TaAuPtPd (space group No. 119) by PBEsol+DMFT -> computed electronic band gap 0.00 eV
Tl2HfCl2Br4 (space group C2/m) by DD-r²SCANH -> computed electronic band gap 5.26 eV
Cs2Li2Cd2Se3S (space group C2) by HISS+SOC -> computed electronic band gap 3.04 eV
Zr₃NbGa₂C₂ (space group No. 156) by r2SCAN meta-GGA -> computed electronic band gap 0.00 eV
copper selenophosphate (Cu₃PSe₄) (space group No. 215), -1% biaxial strain parallel to (001) by DFT-LDA -> computed electronic band gap 0.00 eV [experimental value: unstrained Cu3PSe4 (Pmn21): band gap = 1.35 eV (optical band gap)]
sodium gallate (NaGaO₂) (space group No. 166) by LDA+U -> computed electronic band gap 1.23 eV
Li2Ga2S3Se (space group C2), +4.5% shear strain between [001] and [010] by optB88-vdW -> computed electronic band gap 2.50 eV
Hf₂NbSe₂Te₄ (space group No. 156), ε = +1.5% along [112̄0], all other strain components zero by HSE06+D3(BJ) -> computed electronic band gap 0.00 eV
YZrNi4Ga2 (space group P-6m2) by HSE06 hybrid DFT -> computed electronic band gap 0.00 eV
Zn₃SeTe₂ (space group No. 186) by HSE06 hybrid DFT -> computed electronic band gap 1.56 eV
Ca₄NiPt₃Ga₂ (space group No. 8) by HSE06 hybrid DFT -> computed electronic band gap 0.00 eV
LiGeP (space group P3m1) by LDA (VWN) -> computed electronic band gap 0.37 eV
MgCdZnTeO₆ (space group No. 146) by EV93 -> computed electronic band gap 2.18 eV
PtAg₃ (space group No. 221), ε = +2% along [001], all other strain components zero by rSCAN -> computed electronic band gap 0.00 eV
gallium sesquisulfide (Ga₂S₃) (space group No. 8) by evGW@r²SCAN -> computed electronic band gap 3.56 eV [experimental value: Ga2S3 (Cc): band gap = 3.2 eV]
MoNiGa (space group Imma) by optB86b-vdW -> computed electronic band gap 0.00 eV